[revPBE] Si2GeSn in P-4m2: theoretical minimum direct energy gap = 0.191 eV
[HSE06] ordered Ge0.5Si0.5O2 in I41/amd, No. 141: theoretical minimum direct energy gap = 4.088 eV
[HSE06@PBE] ordered Mg0.5Zn0.5O in R3m, No. 160, (0001) biaxial strain, ε = +3%: theoretical minimum direct energy gap = 3.214 eV; vs lab value: Mg0.5Zn0.5O (alloy, P63mc): band gap = 4.5 eV (film)
[HSE06@PBE] CdZn2O3 in Imm2, No. 44, (001) biaxial strain, ε = +0.75%: theoretical minimum direct energy gap = 1.726 eV
[HSE06@PBE] ordered Ge1.5Si1.5N4 in Pm, No. 6, (001) biaxial strain, ε = +0.8%: theoretical minimum direct energy gap = 4.881 eV
[HSE06@PBE] ordered Ge2.5Si0.5N4 in R-3m, No. 166, +3% biaxial strain parallel to (0001), zero out-of-plane strain: theoretical minimum direct energy gap = 2.519 eV
[PBE] normal spinel MgIn2O4: theoretical minimum direct energy gap = 2.017 eV
[GW (G0W0 from PBE)] ordered GaP0.25As0.75 in P3m1, No. 156: theoretical minimum direct energy gap = 1.168 eV; vs lab value: GaP0.25As0.75 (alloy, F-43m): band gap = 1.72 eV (film, photoluminescence)
[PBEsol] ordered Si0.875Ge0.125 in P-43m, No. 215, (001) biaxial strain, ε = +2.4% (remark: doubtful: the gap is so narrow that the bands may be crossed or inverted): theoretical minimum direct energy gap = 0.095 eV
[GFN1-xTB (tight binding)] B5N2P3 in Imm2, No. 44, +3% biaxial strain parallel to (010), zero out-of-plane strain: theoretical minimum direct energy gap = 1.958 eV
[HSE06] CdAl2SnO6 in P-3m1, No. 164: theoretical minimum direct energy gap = 0.365 eV
[B3LYP] CuAlSiSe4 in I-4, No. 82: theoretical minimum direct energy gap = 3.148 eV
[GW (G0W0 from PBE)] LiZnN in F-43m, No. 216, (110) biaxial strain, ε = +0.8%: theoretical minimum direct energy gap = 1.329 eV; vs lab value: unstrained LiZnN (F-43m): band gap = 1.91 eV (at an unstated temperature)
[LDA] 2H-WSe2 in P63/mmc: theoretical minimum direct energy gap = 1.621 eV; vs lab value: smallest direct gap = 1.69 eV (0 K, reflectance of the A exciton)
[PBEsol+D3(BJ)] KCaF3 fluoroperovskite in Pm-3m, No. 221: theoretical minimum direct energy gap = 6.497 eV; vs lab value: KCaF3 (Pnma): band gap = 10.86 eV
[r²SCAN] γ-Si3N4 in Fd-3m, No. 227: theoretical minimum direct energy gap = 4.036 eV; vs lab value: band gap = 5.05 eV (γ, spinel)
[HSE06] TaSbO5 in Cmcm, No. 63: theoretical minimum direct energy gap = 4.178 eV
[GW (G0W0 from PBE)] AlPS4 in P-42c, No. 112: theoretical minimum direct energy gap = 4.455 eV
[HSE06@PBE] K3Au3Sb2 in R-3m, No. 166, uniaxially strained by -0.75% along [0001]: theoretical minimum direct energy gap = 1.546 eV
[AM05] GaBAs2 in R3m, No. 160: theoretical minimum direct energy gap = 0.380 eV
[HSE06@PBE] ordered Hg0.5Zn0.5S in P3m1, No. 156, +6.75% shear deformation between [1-100] and [11-20]: theoretical minimum direct energy gap = 1.154 eV
[LDA] BO2N in Pmm2 (remark: doubtful: it relaxed to a cell whose proportions differ from the given one's by over 8%): theoretical minimum direct energy gap = 0.223 eV
[GW (G0W0 from PBE)] cubic SrTiO3, (001) biaxial strain, ε = -1%: theoretical minimum direct energy gap = 3.607 eV; vs lab value: unstrained SrTiO3 (cubic perovskite, Pm-3m): smallest direct gap = 3.75 eV
[GW (G0W0 from PBE)] AlN in F-43m, No. 216: theoretical minimum direct energy gap = 5.588 eV; vs lab value: AlN (F-43m): smallest direct gap = 5.93 eV (film, spectroscopic ellipsometry)
[PBE] ordered Hf0.5Ti0.5O2 in P4/mmm, No. 123: theoretical minimum direct energy gap = 1.457 eV
[PBE0] tetragonal PbTiO3 in P4mm, +1.6% biaxial strain in the (110) plane, other dimensions held: theoretical minimum direct energy gap = 4.518 eV
[r²SCAN] Ba2BiTaO6 in R-3, +2.4% biaxial strain in the (10-10) plane, other dimensions held (remark: doubtful: the cells may differ in a second way, such as a distortion that only some of them made, so their differences needn't come from the stated change): theoretical minimum direct energy gap = 2.925 eV; vs lab value: Ba2BiTaO6 (R-3): band gap = 3.2 eV (film, 40 nm, optical absorption)
[r²SCAN] MnFeTiO5 in Cm, No. 8: theoretical minimum direct energy gap = 0.597 eV
[HSE06@PBE] h-BN, (0001) biaxial strain, ε = -2%: theoretical minimum direct energy gap = 4.981 eV; vs lab value: BN (hexagonal layered, P63/mmc): smallest direct gap = 6.36 eV (film, 300 K, photocurrent excitation spectroscopy)
[PBEsol] CsGeI2Br in P4/mmm, No. 123: theoretical minimum direct energy gap = 0.288 eV
[WC] KAlTe2 in I4/mcm, No. 140, (001) biaxial strain, ε = +1%: theoretical minimum direct energy gap = 1.726 eV
[PBEsol] GeSiN2O in Cm: theoretical minimum direct energy gap = 3.923 eV